formula; symmetry; case; functional; remark; result; lab value
Zn3V2O8 (zinc vanadium oxide); P-1; -; DFT (PBEsol); -; formation energy -2.0 eV/atom; -
YScCu4; C2/m; -; DFT (r2SCAN); -; elastic Debye temperature 271.7 K; -
Cs2NaInH6 (cesium sodium indium hydride); Fm-3m; -; DFT (LDA); -; "lowest optical phonon at the zone centre (negative if imaginary) 79.62 cm⁻¹; mean electronic relative permittivity 4.368; long-wavelength refractive index (mean over directions) 2.090; birefringence (extraordinary less ordinary index) 0.000"; -
Y2CoZnC; P4/mmm; -; DFT (PBEsol); -; phonon-limited resistivity at 300 K 29 μΩ cm; -
In6P2AsSb3; P3m1; -; PET-OMat-S (machine-learned potential); -; "shear modulus (Hill average) 19.99 GPa; Young's modulus (Hill average) 51.74 GPa; elastic constant C11 69.55 GPa; elastic constant C12 31.64 GPa; elastic constant C13 22.21 GPa; elastic constant C33 85.89 GPa"; -
MnGaGe (manganese gallium germanide); P4/nmm; -; GAM; -; theoretical band gap 0.0 eV; -
LiAl3As2Se2; P-4m2; -; mBJ; -; hole mass (harmonic mean over directions) 0.578 m_e; -
ilmenite-type LiNbO3; R-3; (11-20) plane strained biaxially by -2%; DFT (PBEsol); -; lowest optical phonon at the zone centre (negative if imaginary) 170.7 cm⁻¹; -
geversite (PtSb2); -; -; DFT (r2SCAN); -; volume 23 Å³/atom; volume = 22.28 Å³/atom (diffraction)
PbCd3S4 (lead cadmium sulfide); Cm; -; DFT (LDA); -; formation energy -0.6 eV/atom; -
Si7C; Pmm2; under uniaxial strain of -2.4% in the [010] direction; mBEEF; -; volume 17 Å³/atom; -
BiInS3 (bismuth indium sulfide); R-3; -; MACE-MPA-0 (machine-learned potential); -; "shear modulus (Hill average) 17.45 GPa; Young's modulus (Hill average) 47.93 GPa; elastic constant C11 88.09 GPa; elastic constant C12 55.32 GPa; elastic constant C13 48.98 GPa; elastic constant C33 84.12 GPa"; -
ordered Al0.8Ga0.2As; Imm2; -; DFT (PBEsol); -; volume 23 Å³/atom; -
Hg2ZnSe2Te; I-4m2; -; DFT (PBEsol); -; "elastic constant C44 20.44 GPa; Poisson's ratio (Hill average) 0.360; longitudinal speed of sound in a polycrystal 3.138 km/s; transverse speed of sound in a polycrystal 1.468 km/s; elastic Debye temperature 161.5 K"; -
KIF2; P6_3/mmc; (10-10) plane strained biaxially by +3%; DFT (PBEsol); without LO-TO splitting; highest zone-center phonon frequency 459 cm-1; -
Sc-Co-Ga compound Sc3Co2Ga; P4/mmm; under uniaxial strain of -1.2% in the [001] direction; DFT (PBEsol); -; net magnetic moment 0.1 μB/atom; -
Hf-W compound HfW; P2_1/m; in the TiW lattice; LAK; -; theoretical band gap 0.0 eV; -
Co-Pt compound CoPt8; I4/mmm; (001) plane strained biaxially by +0.75%; DFT (r2SCAN); -; "lattice constant a 8.369 Å; lattice constant c 3.860 Å; density 19.90 g/cm³; mean distance to the nearest neighbour 2.728 Å; shortest distance from Pt to its first shell of neighbours 2.715 Å; longest distance from Pt to its first shell of neighbours 2.858 Å"; -
Ni-Au-In compound NiAuIn2; R3m; in the NiAuAg2 lattice; PET-OMat-S (machine-learned potential); -; lowest optical phonon at the zone centre (negative if imaginary) 57.88 cm⁻¹; -
Mg3N2 (magnesium nitride); R-3c; under uniaxial strain of -0.5% in the [0001] direction; DFT (r2SCAN); -; "lowest optical phonon at the zone centre (negative if imaginary) 231.2 cm⁻¹; mean lattice thermal conductivity at 300 K 16.86 W/(m K); lattice thermal conductivity across the c axis at 300 K 16.39 W/(m K); lattice thermal conductivity along the c axis at 300 K 17.80 W/(m K); mean lattice thermal conductivity at 300 K with a single isotope of each element 17.67 W/(m K)"; -
Hf-Ru-Rh-Al compound HfRuRhAl; F-43m; -; PET-OMAD-S (machine-learned potential); -; bulk modulus 201 GPa; -
BaWF6 (barium tungsten fluoride); Fm-3m; under uniaxial strain of -1% in the [001] direction; DFT (PBEsol); doubtful: the average over energy may be far from the value at the Fermi level itself, and can even change the other way; density of states within about 0.2 eV of the Fermi level 1.913 states/eV per atom; -
Zn-Al compound Zn3Al5; Cmmm; -; DFT (PBEsol); without LO-TO splitting; highest zone-center phonon frequency 309 cm-1; -
Ta2Ge (tantalum germanide); I4/mmm; -; HSEsol; -; theoretical band gap 0.0 eV; Ta2Ge (phase not stated): band gap = 0 eV (a metal, no gap)
Al2PbBr6; R3; -; rVV10; -; mean electron effective mass 1.53 m_e; -
B3N2Sb; P3m1; -; DFT (LDA); doubtful: it includes the strain energy of another functional's geometry; formation energy -0.1 eV/atom; -
MgZnGa; F-43m; -; r2SCAN+rVV10; -; "density of states within about 0.2 eV of the Fermi level 0.313 states/eV per atom; mean Fermi velocity 10.75 10⁵ m/s"; -
L12 MnNi3; Pm-3m; (001) plane strained biaxially by -1.6%; DFT (r2SCAN); -; "density 8.718 g/cm³; mean distance to the nearest neighbour 2.469 Å; shortest distance from Ni to its first shell of neighbours 2.469 Å; longest distance from Ni to its first shell of neighbours 2.511 Å; strain normal to the (001) plane 1.750 %"; -
AgAuS (silver gold sulfide); P2_1/m; +2% biaxial strain in (100), no Poisson relaxation; HSE06+D3(BJ); -; "theoretical smallest direct gap 0.771 eV; energy relative to the unstrained cell 6.156 meV/atom; mean in-plane stress, positive in tension 2.266 GPa"; -
BaRh2Sb2; I4/mmm; -; LDA (VWN); -; theoretical band gap 0.0 eV; -
WAlO4 (tungsten aluminum oxide); C2/m; [100], [010] shear strain component = +4.5%; AM05; -; theoretical smallest direct gap 1.135 eV; -
HfCoNiSi3; R3m; -; hybrid DFT (HSE06); -; "elastic constant C33 271.9 GPa; elastic constant C44 57.22 GPa; Poisson's ratio (Hill average) 0.327; longitudinal speed of sound in a polycrystal 5.963 km/s; transverse speed of sound in a polycrystal 3.022 km/s; elastic Debye temperature 414.9 K"; -